GFN1-xTB (tight binding) gives hcp copper (uniaxially strained by +2% along [11-20]) (remark: without LO-TO splitting) a highest phonon wavenumber at q = 0 (without LO–TO splitting) of 149 cm-1. DFT-PBEsol predicts that ordered Ga₀.₅In₀.₅As₀.₅Sb₀.₅ [R3m, no. 160] (remark: without LO-TO splitting) has a highest phonon wavenumber at q = 0 (without LO–TO splitting) of 240 cm-1. DFT-PBEsol predicts that HgZnTe2 [P3m1] (remark: without LO-TO splitting) has a highest phonon wavenumber at q = 0 (without LO–TO splitting) of 172 cm-1. DFT-PBEsol predicts that C15 SrPd₂ (remark: without LO-TO splitting) has a highest phonon wavenumber at q = 0 (without LO–TO splitting) of 221 cm-1. DFT-PBEsol gives sodium tetrathiotantalate [P-43m, no. 215] (remark: without LO-TO splitting) a highest phonon wavenumber at q = 0 (without LO–TO splitting) of 428 cm-1. MACE-MPA-0 (machine-learned potential) gives Ba₂ScTaO₆ [P4/mmm, no. 123] (remark: without LO-TO splitting) a highest phonon wavenumber at q = 0 (without LO–TO splitting) of 732 cm-1. DFT-PBEsol predicts that HfSn3O8 [Pmmm] (+3% biaxial strain in the (010) plane) (remark: without LO-TO splitting) has a highest phonon wavenumber at q = 0 (without LO–TO splitting) of 729 cm-1. PET-MAD-S 1.6 (machine-learned potential) predicts that SrCa₂F₆ [I4/mmm, no. 139] (remark: without LO-TO splitting) has a highest phonon wavenumber at q = 0 (without LO–TO splitting) of 405 cm-1. PET-MAD-S 1.6 (machine-learned potential) predicts that cubic tungsten trioxide (uniaxially strained by +3% along [111]) (remark: without LO-TO splitting) has a highest phonon wavenumber at q = 0 (without LO–TO splitting) of 577 cm-1. RPBE gives TlAgI₂ [P4/mmm, no. 123] (remark: without LO-TO splitting) a highest phonon wavenumber at q = 0 (without LO–TO splitting) of 84 cm-1. DFT-r2SCAN predicts that ordered Ga₀.₅Al₀.₅P₀.₅Sb₀.₅ [Pmm2, no. 25] (under biaxial strain of +2% in the (010) plane) (remark: without LO-TO splitting) has a highest phonon wavenumber at q = 0 (without LO–TO splitting) of 388 cm-1. EAM (force field) predicts that hcp magnesium (under biaxial strain of +1% in the (0001) plane) (remark: without LO-TO splitting) has a highest phonon wavenumber at q = 0 (without LO–TO splitting) of 322 cm-1. Experiment gives unstrained Mg (hcp, P63/mmc) a highest zone-centre phonon of 7.23 THz (290 K, Γ3+ mode, from force-constant fit to measured phonon data). DFT-PBE gives cubic boron nitride (uniaxially strained by -1.2% along [110]) (remark: without LO-TO splitting) a highest phonon wavenumber at q = 0 (without LO–TO splitting) of 1056 cm-1. Experiment gives unstrained BN (zinc blende, F-43m) a highest zone-centre phonon of 1055 cm⁻¹ (UV Raman). PET-OMat-S (machine-learned potential) gives Ga₅SbAs₆ [P3m1, no. 156] (remark: without LO-TO splitting) a highest phonon wavenumber at q = 0 (without LO–TO splitting) of 252 cm-1. PET-MAD-S 1.6 (machine-learned potential) predicts that titanium dioxide-II (remark: without LO-TO splitting) has a highest phonon wavenumber at q = 0 (without LO–TO splitting) of 798 cm-1. When TiO2 (rutile, P42/mnm) is measured, the highest zone-centre phonon is 826 cm⁻¹ (Raman). PBE+D3(BJ) gives SnPtS₄ [P3m1, no. 156] (remark: without LO-TO splitting) a highest phonon wavenumber at q = 0 (without LO–TO splitting) of 353 cm-1.